First-principles data

Formula & Symmetry & System & Method & Remark & Result & experiment \\
\hline
ZrSeS & P3m1, no. 156 & - & r²SCAN+rVV10 & - & nearest neighbours (Zr–S) 2.56 Å; nearest neighbours (Zr–Se) 2.69 Å & - \\
Ba$_3$Mg$_2$As$_4$ & C2/m, no. 12 & - & r²SCAN+rVV10 & - & rms displacement at 298 K (As, a) 0.096 Å; rms displacement at 298 K (As, b) 0.108 Å; rms displacement at 298 K (As, c) 0.098 Å & - \\
IrSn$_2$ & Fm$\bar{3}$m, no. 225 & - & DFT (r2SCAN) & - & highest phonon frequency 180 cm-1; mean phonon frequency 121 cm-1; Debye temperature of the mean phonon frequency 233 K; widest phonon gap 0 cm-1; zero point energy 22.5 meV/atom; isochoric specific heat at 298 K 0.169 J/(g K) & - \\
Sc2Ni3Si & P63/mmc & - & DFT (r2SCAN) & - & resistivity rise at 300 K 0.38 % per K; resistivity at 77 K 2.8 μΩ cm; resistivity of 8nm wire along best of three axes at 300 K 21 μΩ cm; current weighted mean free path at 300 K 7.5 nm; Drude lifetime at 300 K 20 fs; electronic thermal conductivity by Wiedemann Franz at 300 K 30 W/(m K) & - \\
BiS2 & C2/m & - & r²SCAN+rVV10 & - & vibrational free energy (50 K) 30 meV/atom; vibrational free energy (100 K) 24 meV/atom; vibrational free energy (200 K) 1 meV/atom; vibrational free energy (298 K) -32 meV/atom; vibrational free energy (600 K) -178 meV/atom; vibrational free energy (1000 K) -430 meV/atom & - \\
OsPS & P2$_1$/c, no. 14 & - & DFT (r2SCAN) & without LO-TO splitting & highest zone-center phonon 513 cm-1 & - \\
Ca2Co3O8 & P-1 & at 600 K & r²SCAN+U & - & frequency below which heat is carried in 100 nm grains (50%) 112 cm-1; frequency below which heat is carried in 100 nm grains (90%) 276 cm-1 & - \\
Rb$_2$TeSe$_4$ & C2/m, no. 12 & n-type conduction & HSE06+SOC & - & Seebeck coefficient at 300 K (doping 1e+18 per cm³) -533 μV/K; Seebeck coefficient at 300 K (doping 1e+19 per cm³) -336 μV/K; Seebeck coefficient at 300 K (doping 1e+20 per cm³) -151 μV/K; Seebeck coefficient at 300 K (doping 1e+21 per cm³) -52 μV/K & - \\
AgAu$_3$S$_2$ & R$\bar{3}$m, no. 166 & - & r²SCAN+rVV10 and r²SCAN & - & strongest infrared line 341 cm-1; strongest infrared line's intensity 120 km/mol; total infrared intensity 193 km/mol; highest polar longitudinal frequency 395 cm-1 & - \\
Sr2Bi & I4/mmm & - & r²SCAN+rVV10 & - & mean on site force constant (Sr) 48 N/m; mean on site force constant (Bi) 53 N/m & - \\
zinc-blende CdS & - & - & r²SCAN+SOC & - & undoped Seebeck coefficient (900 K) -544 μV/K & - \\
LaCuSe$_2$ & P2$_1$/c, no. 14 & - & r²SCAN+rVV10 & may be too low, without LO-TO splitting & highest phonon frequency 240 cm-1 & - \\
Ba$_3$CoRu$_2$O$_9$ & Cmcm, no. 63 & evaluated at temperature T = 600 K & r²SCAN+U & - & frequency below which heat is carried (50%) 57 cm-1; frequency below which heat is carried (90%) 250 cm-1 & - \\
Li$_2$SO$_4$·H$_2$O & P2$_1$, no. 4 & - & DFT (r2SCAN) & - & largest longitudinal e 0.81 C/m²; largest shear d 13.8 pC/N; largest longitudinal g 198 mV m/N; largest shear thickness coupling k2 6.5 %; largest clamped film e31f 0.47 C/m² & - \\
SrHf(BO$_3$)$_2$ & R$\bar{3}$, no. 148 & n-type conduction & HSE06+SOC & - & highest power factor over relaxation time (300 K) 17 ×10¹⁰ W/(m K² s); highest power factor over relaxation time (600 K) 32 ×10¹⁰ W/(m K² s); highest power factor over relaxation time (900 K) 35 ×10¹⁰ W/(m K² s) & - \\
Pb$_2$O(OH)I & C2/m, no. 12 & holes & HSE06+SOC & - & Seebeck coefficient at 600 K (doping 1e+18 per cm³) 706 μV/K; Seebeck coefficient at 600 K (doping 1e+19 per cm³) 508 μV/K; Seebeck coefficient at 600 K (doping 1e+20 per cm³) 310 μV/K; Seebeck coefficient at 600 K (doping 1e+21 per cm³) 123 μV/K & - \\
ScAlCO & R$\bar{3}$m, no. 166 & - & DFT (r2SCAN) & - & electronic permittivity 7.82; ionic permittivity 14.0; refractive index 2.80; birefringence 0.296; reflectance below the gap 0.224; electronic polarisability 7.70 Å³ per formula unit & - \\
BN & F$\bar{4}$3m, no. 216 & - & DFT (r2SCAN) & - & Frohlich binding (hole) 104 meV; Frohlich binding (electron) 75 meV & - \\
K$_3$Sb$_2$(NO$_3$)$_2$F$_7$ & C2/m, no. 12 & n-type conduction & r²SCAN+SOC & - & Seebeck coefficient at 900 K (doping 1e+18 per cm³) -739 μV/K; Seebeck coefficient at 900 K (doping 1e+19 per cm³) -541 μV/K; Seebeck coefficient at 900 K (doping 1e+20 per cm³) -341 μV/K; Seebeck coefficient at 900 K (doping 1e+21 per cm³) -130 μV/K & - \\
GeSe & R3m, no. 160 & - & DFT (r2SCAN) & without LO-TO splitting & highest zone-center phonon 193 cm-1 & GeSe (gamma, hexagonal layered, P63mc): highest zone-centre phonon = 269 cm⁻¹ (Raman spectroscopy) \\
Sr$_3$Ga$_2$N$_4$ & C2/c, no. 15 & evaluated at temperature T = 600 K & DFT (r2SCAN) & - & lattice thermal conductivity 2.2 W/(m K); isotopically pure lattice thermal conductivity 2.2 W/(m K); lattice thermal conductivity in 100 nm grains 1.8 W/(m K); lattice thermal diffusivity 0.87 mm²/s; isochoric heat capacity 2.52 MJ/(m³ K); heat capacity weighted anharmonic linewidth percent of frequency 4.6 & - \\
La$_4$N$_2$Te$_2$Se & C2/m, no. 12 & evaluated at temperature T = 600 K & r²SCAN+rVV10 & - & cubic forces at classical thermal displacements percent of harmonic 21; four phonon percent of heat carrying phonons scattering 12; tunnelling percent of conductivity 10 & - \\
TeSe2 & R-3m & - & r²SCAN+SOC & The undoped crystal's own electrons and holes change the coefficient by 10 μV/K or more up to 10¹⁹ per cm³ at 300 K, up to 10²⁰ at 600 K and up to 10²⁰ at 900 K, and the second set's often at heavier doping and lower temperature too. Those values, of which some even have their sign reversed, hang on the gap, and on giving electrons and holes the same relaxation time. r2SCAN usually makes a gap too narrow. HSE06 gives these bands a gap of 0.21 eV & undoped Seebeck coefficient with scattering by density of states (300 K) -139 μV/K; undoped Seebeck coefficient with scattering by density of states (600 K) -70 μV/K; undoped Seebeck coefficient with scattering by density of states (900 K) -48 μV/K & - \\
Na$_5$MnO$_4$ & Pmn2$_1$, no. 31 & - & r²SCAN+U and HSE06 & signs depend on the cell's orientation & piezoelectric strain coefficient (d15) 7.5 pC/N; piezoelectric strain coefficient (d24) 14.4 pC/N; piezoelectric strain coefficient (d31) 2.9 pC/N; piezoelectric strain coefficient (d32) 1.1 pC/N; piezoelectric strain coefficient (d33) -0.9 pC/N & - \\